ZnAl2O4 spinel in Fd-3m
functional: MACE-MPA-0 (machine-learned potential)
volume: 9.8 Å³/atom
observed: volume 9.44 Å³/atom (diffraction)